Simulation summary

| Crystal | Space group | System | lab value | Theory | Remark | Result |
|---|---|---|---|---|---|---|
| rock-salt PbSe | Fm-3m | ε_[110] = +2%, uniaxial | unstrained PbSe (NaCl type, Fm-3m): band gap 0.26 eV (at L) | rev-vdW-DF2 | - | theoretical bandgap 0.22 eV |
| HfCl4 | C2/c | - | HfCl4 (P2/c): volume 27.35 Å³/atom (diffraction) | PET-OMat-S+D3(BJ) (machine-learned potential) | - | volume 27.2 Å^3/atom |
| WO3 | P4/nmm | - | - | r2SCAN | without LO-TO splitting | maximum zone-center phonon frequency (no LO-TO splitting) 1056 cm⁻¹ |
| α′-Ga2S3 | Cc | - | highest zone-centre phonon 407 cm⁻¹ (powder, Raman scattering) | PBEsol | without LO-TO splitting | maximum zone-center phonon frequency (no LO-TO splitting) 393 cm⁻¹ |
| SnS2 | - | sheet | - | r2SCAN | - | ionization energy 7.13 eV |
| FePd | R-3m | -1% isotropic strain within the (10-10) plane | - | PBE | - | strain perpendicular to the (10-10) plane 0.965 % |
| GeSi3O8 | C2 | +1.2% isotropic strain within the (001) plane | - | rigid-ion Morse (force field) | - | volume 15.0 Å^3/atom |
| Pt3Se4Te2 | C2/m | at 1.5 GPa | - | PBE | - | distance from platinum to the furthest atom in its first coordination sphere 2.672 Å; dilatation ΔV/V -4.864 % |
| LaLuAl2O6 | I-42m | at 12 gigapascals | - | PBE | - | a 5.175 Å; c 7.448 Å; theoretical density 7.722 g/cc; mean nearest-neighbour distance 1.965 Å; shortest La–X distance (X in the first shell) 2.451 Å; distance from lanthanum to the furthest atom in its first coordination sphere 2.826 Å |
| Fe4O3F5 | Amm2 | ε_[010] = -2.25%, uniaxial | - | PBE | - | volume 11.3 Å^3/atom |
| Sr2GaSbO6 | P4/mmm | - | - | r2SCAN | - | stiffness matrix element C33 251.1 GPa; stiffness matrix element C44 103.0 GPa; isotropic Poisson ratio (VRH) 0.234; isotropic aggregate V_P 6.993 km/s; polycrystalline shear wave velocity 4.122 km/s; Θ_D (elastic) 588.0 K |
| Sn3CdZnSe5 | Cm | - | - | PBE | - | a 13.73 Å; lattice parameter b 4.081 Å; c 10.38 Å; theoretical density 5.901 g/cc; mean nearest-neighbour distance 2.745 Å; β (conventional cell) 116.0 degrees |
| NiCu3 | Cmme | - | - | vdW-DF | - | net spin moment 0.09 μ_B/atom |
| AuBiBr4 | Cmmm | - | - | r2SCAN+D3(BJ) | - | electron effective mass 0.32 m0 |
| MgZnSeTe | Pmm2 | +1.5% (001) biaxial strain, out-of-plane dimension fixed | - | PBEsol+U | without LO-TO splitting | maximum zone-center phonon frequency (no LO-TO splitting) 273 cm⁻¹ |
| Tl2Al2SSe3 | P3m1 | - | - | HSE06 | - | theoretical E_g^dir 1.357 eV |
| MnNbI6 | P-31m | - | - | PBE | - | maximum local spin moment 4.455 μ_B |
| ScRuPd | Imma | - | - | PBE | - | average DOS within approximately ±0.2 eV of the Fermi level 0.769 states/eV per atom |
| 2H-WSe2 | - | -0.5% isotropic strain within the (0001) plane | unstrained WSe2 (layer-type, P63/mmc): band gap 1.2 eV | GFN1-xTB (tight binding) | - | theoretical bandgap 1.35 eV |
| TaNbW2 | Pm | - | - | PBE | - | theoretical density 15.69 g/cc; mean nearest-neighbour distance 2.779 Å |
| In2NAs | R3m | +3% isotropic strain within the (11-20) plane | - | PET-MAD-S 1.6 (machine-learned potential) | - | volume 22.2 Å^3/atom |
| Sr2TiMnS6 | Fm-3m | - | - | PBE | - | average DOS within approximately ±0.2 eV of the Fermi level 0.359 states/eV per atom; spin polarisation in the vicinity of the Fermi level -11.51 %; maximum local spin moment 2.589 μ_B |
| CrFePt3Ni3 | P-4m2 | - | - | MACE-MPA-0 (machine-learned potential) | without LO-TO splitting | maximum zone-center phonon frequency (no LO-TO splitting) 239 cm⁻¹ |
| SiGe | R-3m | -0.75% isotropic strain within the (0001) plane | - | LAK | - | electron effective mass 0.28 m0 |
| CrFeIr4Ge2 | R-3m | - | - | PBE | doubtful: it includes the strain energy of another functional's geometry | formation enthalpy -0.01 eV/atom |
| Li2CdZnP2 | R3m | +2% isotropic strain within the (0001) plane | - | PBE | - | theoretical E_g^dir 0.926 eV |
| inverse spinel MgGa2O4 | Imma | - | - | MACE-MPA-0+D3(BJ) (machine-learned potential) | - | energy relative to the Fd-3m phase -11.21 meV/atom |
| LiNiGaF6 | P-31c | - | - | PBE+U | - | net spin moment 0.22 μ_B/atom |
| carobbiite (KF) | - | ε_[111] = +1.5%, uniaxial | unstrained KF (rocksalt, Fm-3m): band gap 10.7 eV | HSE06@PBE | - | theoretical bandgap 8.36 eV |
| MnFe2Ni9 | P4/mmm | +1.5% isotropic strain within the (110) plane | - | revPBE | - | net spin moment 1.21 μ_B/atom |
| CdI2-type MgI2 | - | +1.6% isotropic strain within the (0001) plane | - | r2SCAN+D3(BJ) | - | strain perpendicular to the (0001) plane -0.918 % |
| LiBiCl6 | R-3 | - | - | r2SCAN | - | theoretical bandgap 1.00 eV |